BiB2O4(OH) (P31): calculated and measured properties

Band gap. Calculations give 4.15 eV with r2SCAN and 5.14 eV with HSE06. Measurements give 4.28 eV (powder, 295 K, UV-Vis diffuse reflectance).